Simulation summary

[r²SCAN] rhombohedral BeCs4P2 (R-3m), (11-20) surface, 12.0 Å film: calculated minimum direct energy gap = 0.947 eV
[GGA-PBEsol] orthorhombic TaYN2O (Pmc2_1), (110) surface, 6.3 Å film: calculated minimum direct energy gap = 2.158 eV; vs experiment: bulk TaYN2O (alloy, Pnma): band gap = 2.1 eV (diffuse reflectance)
[r²SCAN] tetragonal In5P4As (I-4), (100) surface, 18.7 Å film: calculated minimum direct energy gap = 1.284 eV
[GGA-PBEsol] MgCd3STe3 (P3m1): calculated minimum direct energy gap = 0.780 eV
[HSE12] monoclinic KAsF6 (C2/m), (001) surface, 4.2 Å film: calculated minimum direct energy gap = 9.338 eV
[sX-LDA] B2PSb (R3m): calculated minimum direct energy gap = 1.324 eV
[r²SCAN] rhombohedral InCsBr3 (R-3), (10-10) surface, 9.4 Å film: calculated minimum direct energy gap = 1.935 eV
[HSE] tetragonal LiNaTe (P4/nmm), (100) surface, 9.0 Å film: calculated minimum direct energy gap = 2.772 eV
[r²SCAN] avogadrite (KBF4) (Pnma), (010) surface, 8.2 Å film: calculated minimum direct energy gap = 8.408 eV
[HSE] orthorhombic ZnBeTe2 (Pna2_1), (010) surface, 12.4 Å film: calculated minimum direct energy gap = 3.164 eV
[HSEsol] PbCd2ZnSe4 (Cm), (010) surface, 8.5 Å film: calculated minimum direct energy gap = 2.094 eV
[GGA-PBEsol] rhombohedral SnGe3Se3Te (R3m), (11-20) surface, 10.1 Å film: calculated minimum direct energy gap = 0.589 eV